Calculations on MoAs2 [C2/m, monoclinic] with PET-OMAD-S (machine-learned potential) yield a volume of 16.5 Å³ per atom. In the lab, MoAs2 (C2) shows a volume of 16.77 Å³/atom (diffraction).

With r²SCAN, we obtain for Lu2O3 [Cmcm] (-2% biaxial strain in the (010) plane) a volume of 12.3 Å³ per atom. As measured, unstrained Lu2O3 (I213) has a volume of 14.02 Å³/atom (diffraction).

With HSE06+D3, we obtain for C11H17NO3 [P1, triclinic] a volume of 8.5 Å³ per atom. Experimentally, it has a volume of 8.79 Å³/atom (150 K, diffraction).

With GGA-PBEsol, we obtain for AgInCa2Te4 [P2/m, monoclinic] a volume of 29.0 Å³ per atom.

With SOGGA, we obtain for Ga4NP2As [Cm, monoclinic] (+3% uniaxial strain along [001]) a volume of 18.2 Å³ per atom.

Calculations on InCu2AuCo2 [P3m1, trigonal] with MACE-MPA-0 (machine-learned potential) yield a volume of 14.2 Å³ per atom.

Calculations on Ca2SbTaO6 [R-3, rhombohedral] (at 6 GPa) with PET-OMAD-S (machine-learned potential) yield a volume of 12.9 Å³ per atom.

Calculations on UPdSb [P63/mmc] with LDA (remark: doubtful: this method may have relaxed the cell to another structure than the given one) yield a volume of 19.4 Å³ per atom.